Calculated properties

## ZnHfN2 (space group No. 122)
AM05 results
remark: without LO-TO splitting
highest optical phonon frequency at Γ: 751 cm^-1

## ScAgSi (space group No. 187)
vdW-DF3-opt1 results
formation enthalpy: -0.49 eV per atom

## Al4Se3S3 (space group Cm), +0.5% uniaxial strain along [001]
PET-OMAD-S+D3(BJ) (machine-learned potential) results
remark: without LO-TO splitting
highest optical phonon frequency at Γ: 501 cm^-1

## alpha-vanadium pentoxide, under biaxial strain of +0.5% in the (001) plane
DFT (r2SCAN) results
lattice constant a: 3.559 Å
lattice constant b: 11.58 Å
cell parameter along the c axis: 4.331 Å
density: 3.385 g/cm3
average distance from each atom to its closest neighbor: 1.689 Å
minimum distance from O to its nearest neighbors: 1.574 Å
observed: V2O5 (Pmmn): a = 3.564, b = 11.512, c = 4.368 Å (292 K, diffraction, on the paper's own axes); unstrained V2O5 (orthorhombic, Pmmn): density = 3.35 g/cm³ (theoretical density)

## lithium thioindate (LiInS2) (space group No. 141)
DFT-PBEsol results
Voigt–Reuss–Hill shear modulus: 36.33 GPa
polycrystalline Young's modulus (Hill): 88.88 GPa
elastic constant C11: 120.5 GPa
elastic constant C12: 29.07 GPa
elastic constant C13: 27.46 GPa

## GePtS2Se2 (space group Imm2)
DFT (r2SCAN) results
density: 6.290 g/cm3
average distance from each atom to its closest neighbor: 2.436 Å
lattice constant a: 7.074 Å
lattice constant b: 7.272 Å
cell parameter along the c axis: 10.05 Å
average of the 6 shortest interatomic distances from the Ge site: 2.482 Å

## GeTiO4 (space group No. 13), keeping the GeSiO4 lattice
HLE17 results
calculated bandgap energy: 2.75 eV

## D022 VPd3, [100], [001] shear strain component = +3%
DFT (r2SCAN) results
average distance from each atom to its closest neighbor: 2.696 Å
minimum distance from Pd to its nearest neighbors: 2.693 Å
maximum first-shell bond length around palladium: 2.785 Å

## ZrCuGa (space group No. 187)
hybrid DFT (HSE06) results
calculated bandgap energy: 0.00 eV

## cadmium diarsenide (CdAs2) (space group No. 98)
hybrid DFT (HSE06) results
calculated bandgap energy: 0.97 eV
observed: band gap = 0.99 eV (300 K, optical absorption)

## HfTiSnS6 (space group No. 146)
vdW-DF2 results
remark: doubtful: the gap is so narrow that the bands may be inverted
electron effective mass m*: 0.84 m₀

## TlGeGaF6 (space group No. 143)
DFT-PBEsol results
elastic constant C33: 17.22 GPa
elastic constant C44: 10.47 GPa
Poisson's ratio from the Hill-averaged bulk and shear moduli: 0.306
longitudinal sound speed in the polycrystalline material: 2.583 km/s
polycrystalline shear wave velocity: 1.366 km/s
Debye temperature derived from elastic moduli: 176.6 K

## CrMoPd8 (space group No. 83)
PET-OMat-S (machine-learned potential) results
remark: not the ground state
volume per atom: 15.1 Å3/atom

## CaMgLaGa (space group No. 216)
PBEsol+D3 results
volume per atom: 26.1 Å3/atom

## Nb3Mo2Ru (space group No. 123)
optB88-vdW results
formation enthalpy: -0.20 eV per atom

## Ba2Sr2Ti2Te3Se5 (space group P1)
DFT-PBEsol results
Debye temperature derived from elastic moduli: 157.1 K